Simulation summary

| Crystal | Space group | System | experiment | Method | Remark | Result |
|---|---|---|---|---|---|---|
| dinickel boride (Ni₂B) | No. 140 | indium-for-boron substitution (In_{B}), 1 of 8 replaced | - | r²SCAN-L | - | density of electronic states g(E) within roughly 0.4 eV on either side of the Fermi level 0.725 states/eV per atom |
| BaBi2F12 | P-1 | sheet, 1 layer | - | r²SCAN+D4 | - | E_vac − E_CBM 7.3 eV |
| A15 V3Pd | Pm-3n | Cd substituting for V, 1 in 24 | - | PBEsol | - | substitution energy E_sub 0.9 eV |
| ZrTa2C3 | Immm | neutral B interstitial, 30-atom cell, from the pure elements | - | r2SCAN | - | formation enthalpy 3.4 eV |
| Ti3Ni2 | P4/mmm | - | - | HSEsol | - | density of electronic states g(E) within roughly 0.2 eV on either side of the Fermi level 0.830 states/eV per atom |
| A15 Nb₃Si | No. 223 | palladium-for-silicon substitution (Pd_{Si}), 1 of 8 replaced | - | r2SCAN | - | unit-cell parameter a 5.110 Å; average distance from the dopant site to its 12 nearest neighbors 2.908 Å; change in cell volume per atom 0.731 % |
| Rb₂KRhCl₆ (rubidium potassium rhodium chloride) | No. 164 | sulfur-for-chlorine substitution (S_{Cl}), 1 of 18 replaced | - | PBEsol | - | substitution energy E_sub 2.3 eV |
| NbRu₃Ge₂ (niobium ruthenium germanide) | No. 123 | neutral missing ruthenium atom (V_{Ru}) (13-fold site), supercell of 24 atoms | - | LAK | - | density of electronic states g(E) within roughly 0.4 eV on either side of the Fermi level 0.569 states/eV per atom |
| ordered In₀.₂Ga₀.₆Al₀.₂P | No. 44 | - | - | r2SCAN | - | average electron effective mass 0.32 m_0 |
| coesite (silica) | - | - | formation enthalpy = -907.6 kJ/mol (coesite, 298 K, assessed for consistency with phase equilibria) | HSE06 | - | formation enthalpy -2.9 eV atom⁻¹ |
| ZrSnSe₄ (zirconium tin selenide) | No. 2 | - | - | rMS-RPBEl | - | calculated bandgap 0.0 eV |
| TlSbO4 | Cmmm | - | - | r2SCAN | doubtful: the gap is so narrow that the bands may be inverted | average electron effective mass 0.15 m_0 |
| Ta₂Co intermetallic | No. 140 | - | volume = 15.49 Å³/atom (diffraction) | HSEsol | - | V/N 15 A^3/atom |
| ordered Cd₀.₆Hg₀.₄Se₀.₂Te₀.₈ | No. 160 | (11-20) surface, 6.8 Å thick | - | HSE06 | - | surface energy σ 0.2 J m⁻² |
| GaIn₂Te₂Se | No. 107 | (100) surface, 8.4 Å thick | - | HISS | - | calculated bandgap 0.0 eV |
| Sn₂SO₃ | No. 166 | - | - | HSE06 | - | calculated bandgap 3.2 eV |
| Ni₂Al₅ intermetallic | No. 15 | (001) surface, 6.6 Å thick | - | PBEsol | - | work function φ 4.4 eV |
| Mg₂AgInS₄ (magnesium silver indium sulfide) | No. 121 | gallium-for-magnesium substitution (Ga_{Mg}), 1 of 10 replaced | - | r²SCANh | doubtful | total magnetic moment per cell 1 Bohr magnetons |
| InSnSb (indium tin antimonide) | No. 156 | - | - | SevenNet-l3i5 (machine-learned potential) | - | formation enthalpy 0.0 eV atom⁻¹ |
| CdSiP2 | I-42d | (110) surface, 10.0 Å film | - | HSE06 | - | E_vac − E_CBM 4.2 eV |
| ordered RbInSe₁.₅S₀.₅ | No. 6 | - | - | PBEsol | - | V/N 27 A^3/atom |
| strontium gallate (SrGa₂O₄) | No. 40 | neutral interstitial oxygen (Oᵢ), 42-atom supercell, referenced to the pure elements | - | PBEsol | - | formation enthalpy 2.0 eV |
| Ca₂Ir₂GaSi (calcium iridium gallium silicide) | No. 99 | neutral hydrogen at an interstitial site (Hᵢ), 24-atom supercell, referenced to the pure elements | - | r²SCAN-L | doubtful: it includes the strain energy of another functional's geometry | formation enthalpy -0.5 eV |
| W₉Nb₃S₁₆Cl₂Te₆ | No. 143 | short dopant–dopant distance | - | r²SCAN+D3(BJ) | - | density of electronic states g(E) within roughly 0.4 eV on either side of the Fermi level 0.266 states/eV per atom |
| ordered ScAs₀.₂₅Sb₀.₇₅ | No. 65 | selenium-for-antimony substitution (Se_{Sb}) (site 2 of 2), 1 of 12 replaced | - | r2SCAN | - | unit-cell parameter a 8.159 Å; b-axis lattice constant 11.52 Å; unit-cell edge length c 4.061 Å; average distance from the dopant site to its 6 nearest neighbors 2.831 Å; change in cell volume per atom -1.316 % |
| LaOs₂B₂ (lanthanum osmium boride) | No. 70 | neutral missing boron atom (V_{B}), supercell of 30 atoms | - | r2SCAN | - | density of electronic states g(E) within roughly 0.4 eV on either side of the Fermi level 0.451 states/eV per atom |
| Ta₅Ru intermetallic | No. 65 | (010) surface, 13.7 Å thick | - | r2SCAN | - | density of electronic states g(E) within roughly 0.2 eV on either side of the Fermi level 0.865 states/eV per atom |
| Ga₂RaSiSe₆ | No. 1 | - | - | r²SCAN0 | - | calculated largest gap near EF 4.299 eV; calculated HOMO-LUMO energy gap ΔEHL 4.299 eV |
| VPd₂Zn intermetallic | No. 123 | (110) surface, 3.9 Å thick | - | r2SCAN | - | work function φ 4.5 eV |
| Y₂Cu₂Ga intermetallic | No. 65 | - | - | PBEsol | - | V/N 19 A^3/atom |
| ordered TaWS₃.₅Se₀.₅ | No. 8 | sheet, 2 layers thick | - | MS1 | doubtful | E_vac − E_CBM 5.7 eV |
| Zr₂IrZn intermetallic | No. 11 | (100) surface, 10.1 Å thick | - | SG4 | doubtful: it includes the strain energy of another functional's geometry | surface energy σ 1.7 J m⁻² |